First-principles data

Formula, Symmetry, Theory, Remark, Bulk modulus K [GPa], measured
HfTaW, "Imma, no. 74", DFT (PBEsol), -, 200, -
Ca4Ir2InGaN2, "I4/mmm, no. 139", HISS, -, 83, -
Ca2SeH2, "I4/mmm, no. 139", DFT (PBEsol), -, 52, -
V3Ta2WC6, P4mm, SevenNet-0 (machine-learned potential), -, 333, -
V2Co, "I4/mcm, no. 140", HSE06 hybrid DFT, -, 237, -
Y2ZrP3, "I4/mmm, no. 139", HSE06 hybrid DFT, -, 107, -
WTeCl4, P-1, rVV10, -, 14, -
BaSiS3, C2/m, DFT (PBEsol), -, 35, -
La2Co2AlSi, P4mm, DFT (PBEsol), -, 63, -
MgZn5Te6, P-31m, DFT (PBEsol), -, 60, -
Hf3MnO, "Pm-3m, no. 221", DFT (PBEsol), -, 155, -
Sc5GaN6, "P2/m, no. 10", DFT (PBEsol), -, 212, -
zinc-blende MgSe, F-43m, DFT-LDA, -, 51, "MgSe (Fm-3m): bulk modulus 62.8 GPa (powder, energy-dispersive X-ray diffraction under pressure)"
Hg4SeTe3, "Pm, no. 6", DFT (PBEsol), -, 43, -
AgCuAl2, "R3m, no. 160", EAM (force field), doubtful: it relaxed to a cell whose proportions differ from the given one's by over 8%, 111, -
BaPtAl6, P4/mmm, PET-OMAD-S (machine-learned potential), -, 71, -